Computed values

formula, symmetry, functional, remark, highest Γ-point phonon frequency [cm-1], measured
ScPd2Cu, I4/mmm, GGA-PBEsol, without LO-TO splitting, 230, -
YAgSSe, R-3m, PET-MAD-S 1.6 (machine-learned potential), without LO-TO splitting, 295, -
intermetallic LaPtInGa2, P4/nmm, GGA-PBEsol, without LO-TO splitting, 236, -
intermetallic La4InGa2, R-3m, PET-OMat-S (machine-learned potential), without LO-TO splitting, 136, -
MnCu4S5 (manganese copper sulfide), I-4, GGA-PBEsol, without LO-TO splitting, 425, -
intermetallic V5W4Cr, P4/mmm, PET-OMat-S (machine-learned potential), without LO-TO splitting, 310, -
dittmarite-type KH2NiPO5, -, GGA-PBEsol, without LO-TO splitting, 3305, -
InAl3N2P2, P3m1, GGA-PBEsol, without LO-TO splitting, 682, -
Sb2SeTe2, P-1, MACE-MPA-0+D3(BJ) (machine-learned potential), without LO-TO splitting, 184, "Sb2SeTe2 (rhombohedral tetradymite-type, R-3m): highest zone-centre phonon = 168 cm⁻¹ (300 K, polarised micro-Raman)"
intermetallic VRuAg2, P4/nmm, PET-OMAD-S (machine-learned potential), without LO-TO splitting, 315, -
Hf3Ti2C2N3, Imm2, GGA-PBEsol, without LO-TO splitting, 661, -
ScMnGe, I4/mmm, PET-OMat-S (machine-learned potential), without LO-TO splitting, 273, -
Zn7Al, I4/mmm, GGA-PBEsol, without LO-TO splitting, 236, -
intermetallic LaSc2Rh9, C2/m, GGA-PBEsol, without LO-TO splitting, 310, -
Tl2ReCl2Br4, C2/m, SevenNet-0 (machine-learned potential), not the ground state; doubtful: it relaxed to a cell whose proportions differ from the given one's by over 8%; without LO-TO splitting, 267, -